DFT results

Formula & Symmetry & Case & Theory & Computed Eg^dir [eV] & measured \\
\hline
tetragonal ScAlN2 & P-4m2, #115 & (110) biaxial strain, ε∥ = +2%, ε⊥ = 0 & DD-RSH-CAM & 4.809 & - \\
triclinic YSc3S8 & P1, #1 & - & LDA (VWN) & 1.561 & - \\
monoclinic Al3GaS4Se2 & Cm, #8 & - & RS-DDH & 4.224 & - \\
NaBC & P63/mmc & +3% biaxial strain in the (0001) plane & hybrid DFT (HSE06) & 1.956 & - \\
trigonal La3AlS6 & P3m1, #156 & - & DFT (r2SCAN) & 1.460 & - \\
scheelite scandium vanadate & - & (001) biaxial strain, ε∥ = +1.5%, ε⊥ = 0 & hybrid DFT (HSE06) & 3.945 & unstrained ScVO4 (I41/amd): optical gap = 3.49 eV (77 K, lowest band of the luminescence excitation spectrum) \\
Cu2ZnSiS4 & Pmn21 & +1.5% biaxial strain in the (001) plane, other dimensions held & DD-RSH-CAM & 3.182 & unstrained Cu2ZnSiS4 (wurtz-stannite, Pmn21): smallest direct gap = 3.39 eV (single crystal, E perpendicular to c, extrapolated to 0 K, piezoreflectance) \\
rhombohedral Ag2TlBiCl6 & R3, #146 & +2% (0001) biaxial strain & hybrid DFT (HSE06) & 4.106 & - \\
orthorhombic Zr2TiPt3GeSi2 & Imm2, #44 & [010]–[001] shear strain: +1.5% & DFT (r2SCAN) & 1.567 & - \\
orthorhombic Li2CdSiSe2Te2 & Fmm2, #42 & - & MS2 & 1.391 & - \\
K2BeGeCl6 & R3 & - & DD-r²SCANH & 7.524 & - \\
tetragonal GaAlN2 & P-4m2, #115 & -0.8% (001) biaxial strain & r²SCANh & 4.008 & - \\
Lu2CCl2 & R-3m & - & HSE06+D3(BJ) & 1.846 & - \\
rhombohedral KLi2P & R3m, #160 & - & hybrid DFT (HSE06) & 1.125 & - \\
tetragonal copper cadmium germanium selenide & - & -1.2% (001) biaxial strain & evGW0@r²SCAN & 0.452 & unstrained Cu2CdGeSe4 (α, stannite type, I-42m): band gap = 1.2 eV \\
B2PSb & R3m & +2% uniaxial strain along [11-20], other dimensions held & M06-SX & 1.546 & - \\